Computed values

| Crystal | Symmetry | System | lab value | Method | Remark | Result |
|---|---|---|---|---|---|---|
| Cl6 Cs2 K1 Rh1 | Fm3̄m | neutral Cs-site vacancy, periodic cell with 40 atoms | - | DD-RSH-CAM | - | M_tot per cell 1 Bohr magnetons |
| (1 1 0)-oriented ordered Sn₀.₈Ge₀.₂Te surface | I4 | film thickness 13.9 Å | - | HSEsol | doubtful: the k-mesh, or the interpolation on it, may be too coarse | IP 4.7 eV |
| (1 0 0)-oriented At1 Ba1 H1 surface | P4/nmm | film thickness 14.2 Å | - | r²SCAN | - | IP 4.7 eV |
| Pd4Si | - | (101) film, about 9 Å thick, with Pt for the outermost Pd | - | r²SCAN | - | density of states within about 0.2 eV of the Fermi energy 0.423 states/eV per atom |
| Ti3GaO | Cmcm | - | band gap 0 eV (metallic, no gap) | SG4 | - | computed energy band gap 0.0 eV |
| Co1 Cu1 Pd2 Ti8 | C2/m | - | - | r²SCAN | - | heat of formation -0.3 eV/atom |
| (1 0 1)-oriented La2 Pd2 Sn1 surface | P4/mbm | film thickness 12.2 Å | - | PBEsol | - | computed energy band gap 0.0 eV |
| Ge1 Sn2 Te4 | C2/m | - | - | r²SCAN | - | density of states within about 0.4 eV of the Fermi energy 0.377 states/eV per atom; Voigt–Reuss–Hill shear modulus 16.38 GPa; Young's modulus (Voigt–Reuss–Hill average) 42.87 GPa; Poisson's ratio (Voigt–Reuss–Hill average) 0.309; longitudinal wave speed c_L in a polycrystal 3.098 km/s; isotropic aggregate V_S 1.629 km/s |